{"formula": "Cs2O8IBr", "sg": "I-4m2, No. 119", "case": "+1% equibiaxial strain in (001)", "xc": "HLE16", "mean electronic relative permittivity": 2.151, "long-wavelength refractive index (mean over directions)": 1.467, "birefringence (extraordinary less ordinary index)": -0.007}
{"formula": "InSb2O4Br", "sg": "P4/mmm, No. 123", "xc": "vdW-DF", "volume [Å³/atom]": 17.6}
{"formula": "In5N2P2As", "sg": "Imm2, No. 44", "xc": "PBEsol", "formation energy [eV/atom]": 0.00}
{"formula": "γ-iron disilicide", "xc": "AM05", "volume [Å³/atom]": 12.6, "experiment": "FeSi2 (P4/mmm): volume 12.47 Å³/atom (diffraction)"}
{"formula": "γ-gallium selenide", "sg": "R3m, No. 160", "case": "ε_[1-100] = -1%, uniaxial", "xc": "HSE06+D3", "theoretical band gap [eV]": 2.00, "experiment": "unstrained GaSe (R3m): band gap 2.0 eV"}
{"formula": "Hf2C", "sg": "P-31m, No. 162", "case": "at the lattice parameters of Ta2C", "xc": "r2SCAN", "mean distance to the nearest neighbour [Å]": 2.179, "mean distance from the Hf site to its 3 nearest neighbours [Å]": 2.179}
{"formula": "γ-TaNO", "xc": "PET-OMat-S (machine-learned potential)", "energy relative to the P21/c structure [meV/atom]": 19.65}
{"formula": "Cu3N (copper(I) nitride)", "sg": "Pm-3m, No. 221", "xc": "HISS", "theoretical smallest direct gap [eV]": 2.029, "experiment": "Cu3N (Pm-3m): smallest direct gap 2.15 eV (film, direct, activated reactive evaporation)"}